Computed values

formula; symmetry; system; theory; remark; result; experimental value
cubic Ag; Im3̄m, cubic; -; LDA; -; cell volume per atom 16 Å3/atom; Ag (Fm-3m): volume 17.05 Å³/atom (293 K, diffraction)
trigonal NiMgO₂; P3̄m1, trigonal; -; PBE; -; cell volume per atom 9 Å3/atom; -
GaSe; -; sheet; PBEsol; -; "lattice parameter a 3.741 Å; average nearest-neighbor distance 2.445 Å; distance between the outermost atomic planes 4.780 Å; d_min(Se–first shell) 2.458 Å; maximum distance from Se to its first-shell neighbors 2.458 Å"; -
orthorhombic AlYSc₂Sb₄; Pmmm, orthorhombic; at 5 GPa; LDA; -; density of states within about 0.2 eV of the Fermi energy 0.261 states/eV per atom; -
tetragonal ScSi₂NbO₈; I4̄m2, tetragonal; -; LDA; -; hole eff. mass (directional harmonic avg.) 2.384 m_e; -
orthorhombic ScHO₂; Cmc2₁, orthorhombic; at 6 GPa; HSE06; -; calculated Eg 6.3 eV; -
δ′-Ti₂N; -; -0.75% (001) biaxial strain; PET-OMat-S (machine-learned potential); -; "E(ε) − E(0) 2.132 meV/atom; direction-averaged in-plane stress σip (positive for tension) -3.612 GPa"; -
PbBr2; -; sheet; LDA; -; wavenumber of the lowest-lying optical phonon at the Brillouin zone centre (negative if imaginary) 75.70 1/cm; -
Al3GaO6; R32; -; PBEsol; -; "theoretical density 4.619 g/cc; average nearest-neighbor distance 1.871 Å; lattice parameter a 4.835 Å; c 26.28 Å"; -
cubic Ga₄ZnMgO₈; F4̄3m, cubic; -; PBEsol; -; calculated min. direct gap 2.939 eV; Ga4ZnMgO8 (alloy, Fd-3m): band gap 4.75 eV (optical absorption)
trigonal ordered Ge₀.₂₅Si₀.₇₅C; P3m1, trigonal; at 5 GPa; GFN1-xTB (tight binding); -; electron effective mass 0.50 m_e; -
cubic Ti₃SiC₄; P4̄3m, cubic; -; HSE06; -; calculated min. direct gap 1.807 eV; -
HfZr2SnS8; C2/m; +3% biaxial strain in the (001) plane, other dimensions held; PBE; -; "average nearest-neighbor distance 2.592 Å; d_min(Sn–first shell) 2.616 Å; maximum distance from Sn to its first-shell neighbors 2.621 Å"; -
trigonal Nb₂SrBa₃O₉; P3̄m1, trigonal; +3% (0001) biaxial strain; PBE; -; "hole eff. mass (directional harmonic avg.) 1.776 m_e; direction-averaged in-plane stress σip (positive for tension) 4.992 GPa"; -
tetragonal Bi₂AlTl; P4/mmm, tetragonal; -; PBEsol; -; cell volume per atom 28 Å3/atom; -
orthorhombic RbK₅S₆; Amm2, orthorhombic; -; PBE; -; cell volume per atom 32 Å3/atom; -
ε-InSe; P-6m2; -; PBE+D3(BJ); -; "Hill shear modulus 14.48 GPa; polycrystalline Young's modulus (Hill) 36.79 GPa; elastic tensor component C11 61.99 GPa; elastic tensor component C12 22.68 GPa; elastic tensor component C13 13.20 GPa"; -
hexagonal Y₂O₃; P3̄m1, trigonal; -; PBEsol; -; electron effective mass 0.78 m_e; -
orthorhombic Cu₃MgO₄; Amm2, orthorhombic; -; revPBE; -; "density of states within about 0.2 eV of the Fermi energy 0.995 states/eV per atom; maximum local spin moment 0.000 μ_B"; -
cubic CoMo₂; Fm3̄m, cubic; -; PBE; not the ground state; cell volume per atom 16 Å3/atom; -
orthorhombic Au₂Ag; Cmcm, orthorhombic; -; revTPSS; doubtful: it includes the strain energy of another functional's geometry; heat of formation 0.0 eV/atom; -
hexagonal AlSc₂; P6₃/mmc, hexagonal; -; r2SCAN; -; heat of formation -0.4 eV/atom; -
rhombohedral Hg₃Ca₂Ge; R3̄m, rhombohedral; under uniaxial strain of +1% in the [112̄0] direction; PBE; -; "density of states within about 0.2 eV of the Fermi energy 0.478 states/eV per atom; E(ε) − E(0) 0.332 meV/atom; uniaxial stress σ (positive in tension) 0.346 GPa"; -
monoclinic MnBr₂; C2/m, monoclinic; -0.8% (001) biaxial strain; r2SCAN+rVV10; -; "maximum distance from Br to its first-shell neighbors 2.679 Å; out-of-plane strain normal to (001) 0.545 %"; -
cubic TaYBa₂O₆; Fm3̄m, cubic; -; HSE06@PBE; -; calculated Eg 5.2 eV; band gap 4.6 eV (powder, diffuse reflectance)
orthorhombic SnLi₃C₂; Imm2, orthorhombic; at 4 GPa; vdW-DF-C09; -; cell volume per atom 15 Å3/atom; -
monoclinic ordered In₀.₈Al₀.₂P; Cm, monoclinic; -; PET-OMAD-S (machine-learned potential); without LO-TO splitting; ω_max(Γ) 406 1/cm; -
monoclinic Ge₂SiN₄; Cc, monoclinic; under uniaxial strain of -1% in the [010] direction; PBEsol; -; total (electronic + ionic) dielectric constant 11; -
SrSnS3; Pnma; +4.5% uniaxial strain along [100]; HSEsol; -; calculated Eg 1.7 eV; -
rhombohedral Ti₄MgO₈; R3̄m, rhombohedral; -1.6% (0001) biaxial strain; r2SCAN; -; cell volume per atom 11 Å3/atom; -
trigonal ordered W₀.₅Mo₀.₅Al₅; P312, trigonal; +1% (0001) biaxial strain; MACE-MPA-0 (machine-learned potential); -; cell volume per atom 15 Å3/atom; -
Pb5C3Ge2; R3m; at 2.5 GPa; RPBE; -; cell volume per atom 24 Å3/atom; -